[r2SCANh] SbSeI [P63mc]: calculated bandgap energy = 1.67 eV [experiment: SbSeI (Pnma): band gap = 1.7 eV (powder, diffuse reflectance)]
[r2SCAN+rVV10] Zr2MnCo6Sn3 [Immm, No. 71]: calculated bandgap energy = 0.00 eV